Computed values

Task: estimate the MACE-MPA-0 (machine-learned potential) result for cubic ordered Hg0.5Cd0.5Te (No. 216).
Answer: total energy with respect to the P-4m2-ordered phase -1.199 meV atom⁻¹

Task: estimate the PBEsol result for tetragonal CuAl3 (No. 123).
Answer: mean atomic volume 14.6 Å³/atom

Q: What does LDA give for rhombohedral LiAu3O2 (No. 166)?
A: The θD^el is 102.1 K.

Task: estimate the r²SCAN result for indium nitride (+1% biaxial strain in the (0001) plane) (remark: doubtful: the gap is so narrow that the bands may be crossed or inverted).
Answer: computed min. direct gap 0.088 eV
As measured, unstrained InN (wurtzite, P63mc) has a band gap of 0.7 eV (298 K, approximate).

Q: What does SevenNet-l3i5+D3(BJ) (machine-learned potential) give for monoclinic NaLiAl2O4 (No. 12) (+2.4% shear strain between [001] and [010])?
A: The strain energy is 1.931 meV atom⁻¹ and the shearing stress (τ) is 2.923 GPa.

Task: estimate the PBE result for InGaN2 (P3m1).
Answer: computed min. direct gap 0.205 eV
As measured, In0.5Ga0.5N (alloy, wurtzite, P63mc) has a band gap of 1.75 eV (film, 295 K, optical absorption).

Task: estimate the PBE result for monoclinic PbSi3C (No. 12).
Answer: mass density 5.303 g/cm³, avg. NN distance rNN 2.112 Å, unit-cell parameter a 11.19 Å, lattice parameter b 3.120 Å, cell length c 12.15 Å and lattice parameter β (conventional cell) 116.3 degrees

Q: What does r2SCAN0 give for orthorhombic AgAuS (No. 63) (remark: doubtful: the k-mesh, or the interpolation on it, may be too coarse)?
A: The computed energy gap is 2.16 eV.